| crystal | space group | method | result | expt. |
|---|---|---|---|---|
| GaNO2Zn2 | Cmc21 | HSE06 | electronic permittivity 4.25; refractive index 2.06; birefringence 0.037; reflectance below the gap 0.120; electronic polarisability 8.71 Å³ per formula unit | - |
| Ba2N2Zn | I4/mmm | r2SCAN | electronic permittivity 6.36; ionic permittivity 22.3; refractive index 2.52; birefringence 0.649; reflectance below the gap 0.187; electronic polarisability 17.2 Å³ per formula unit | - |
| Ba2InS5Y | Cmc21 | HSE06 | electronic permittivity 5.15; refractive index 2.27; birefringence 0.058; reflectance below the gap 0.151; electronic polarisability 33.0 Å³ per formula unit | - |
| Se3SnSr2 | Immm | HSE06 | electronic permittivity 7.92; refractive index 2.81; birefringence 0.663; reflectance below the gap 0.226; electronic polarisability 29.4 Å³ per formula unit | - |
| NaBaSbS3 | P21/c | HSE06 | electronic permittivity 5.01; refractive index 2.24; birefringence 0.144; reflectance below the gap 0.146; electronic polarisability 22.1 Å³ per formula unit | - |
| BaMnTeO6 | P312 | r2SCAN+U and HSE06 | electronic permittivity 3.81; ionic permittivity 6.81; refractive index 1.95; birefringence 0.290; reflectance below the gap 0.104; electronic polarisability 15.2 Å³ per formula unit | - |
| HgMg2Se3 | Cc | r2SCAN and r2SCAN+rVV10 | electronic permittivity 5.60; ionic permittivity 4.40; refractive index 2.37; birefringence 0.040; reflectance below the gap 0.165; electronic polarisability 23.4 Å³ per formula unit | - |
| LiO8V3 | P21/m | HSE06 | electronic permittivity 4.66; refractive index 2.16; birefringence 0.458; reflectance below the gap 0.134; electronic polarisability 17.7 Å³ per formula unit | - |
| AsCaNSr2 | P4/mmm | r2SCAN and r2SCAN+rVV10 | electronic permittivity 8.04; ionic permittivity 48.1; refractive index 2.83; birefringence 0.191; reflectance below the gap 0.229; electronic polarisability 20.4 Å³ per formula unit | - |
| CuF6Mg | R-3 | HSE06 | electronic permittivity 3.44; refractive index 1.85; birefringence 0.074; reflectance below the gap 0.090; electronic polarisability 9.66 Å³ per formula unit | - |
| S3Se2Sr6Te | C2/m | HSE06 | electronic permittivity 4.58; refractive index 2.14; birefringence 0.011; reflectance below the gap 0.132; electronic polarisability 46.5 Å³ per formula unit | - |
| AlO4V | Cmcm | HSE06 | electronic permittivity 3.69; refractive index 1.92; birefringence 0.060; reflectance below the gap 0.099; electronic polarisability 7.29 Å³ per formula unit | - |
| orthorhombic F3Y | - | HSE06 | electronic permittivity 2.47; refractive index 1.57; birefringence 0.036; reflectance below the gap 0.050; electronic polarisability 3.76 Å³ per formula unit | electronic permittivity = 2.289 (along a, 295 K, polarized infrared reflectance), refractive index = 1.46 (at 2500 nm) |
| F7SnY | P21 | r2SCAN | electronic permittivity 2.16; ionic permittivity 4.15; refractive index 1.47; birefringence 0.011; reflectance below the gap 0.036; electronic polarisability 8.92 Å³ per formula unit | - |
| (H3O)In(HPO3)2 | P63mc | HSE06 | electronic permittivity 2.52; refractive index 1.59; birefringence 0.098; reflectance below the gap 0.051; electronic polarisability 12.9 Å³ per formula unit | - |
| BiCa2O6Sb | R-3 | HSE06 | electronic permittivity 4.29; refractive index 2.07; birefringence 0.092; reflectance below the gap 0.121; electronic polarisability 17.6 Å³ per formula unit | - |